When AuNaF2 in #11 is calculated with HISS (remark: doubtful: it relaxed to a cell whose proportions differ from the given one's by over 8%), the volume is 15 Å³/atom.

When SnZn2Pb4Te7 in #160 is calculated with DFT-PBEsol, the density of states within about 0.4 eV of the Fermi level is 0.172 states/eV per atom.

We ran DFT-r2SCAN on Pt7Ir in #225 and found that its formation energy is 0.0 eV/atom.

When VAu3S3Se in #160 is calculated with DFT-HSE06, the density is 6.556 g/cm³, the mean distance to the nearest neighbour is 2.332 Å, the lattice constant a is 8.458 Å, the lattice constant c is 10.02 Å and the mean distance from the Au site to its 4 nearest neighbours is 2.484 Å.

When BeSrSbH in #156 is calculated with LAK, the volume is 20 Å³/atom.

Experimentally, IrTa (Pmma) has a volume of 15.47 Å³/atom (diffraction). We ran DFT-HSE06 on IrTa in #141 and found that its volume is 16 Å³/atom.

We ran RS-DDH on PbSi5C6 in #21 and found that its calculated smallest direct gap is 2.440 eV.

We ran DFT-r2SCAN on GaBiO3 in #54 (-2.4% uniaxial strain along [001]) and found that its lowest optical phonon at the zone centre (negative if imaginary) is 31.57 cm⁻¹, its mean electronic relative permittivity is 4.819 and its long-wavelength refractive index (mean over directions) is 2.195.

We ran PET-MAD-S 1.6+D3(BJ) (machine-learned potential) on AuRbCsBr in #216 and found that its shear modulus (Hill average) is 3.52 GPa, its Young's modulus (Hill average) is 9.31 GPa, its elastic constant C11 is 19.81 GPa, its elastic constant C12 is 3.35 GPa, its elastic constant C44 is 1.82 GPa and its Poisson's ratio (Hill average) is 0.324.

We ran DFT-PBEsol on TiWNb2Si4 in #25 and found that its volume is 15 Å³/atom.

We ran DFT-HSE06 on CdPb4Te5 in #87 and found that its calculated smallest direct gap is 1.499 eV and its hole mass (harmonic mean over directions) is 0.208 m_e.

When AlGaAgNi in #216 is calculated with GAM, the elastic constant C44 is 83.89 GPa, the Drude plasma energy (mean over directions) is 6.968 eV, the resistivity times mean free path, ρλ (mean over directions) is 10.51 10⁻¹⁶ Ω m² and the Poisson's ratio (Hill average) is 0.335.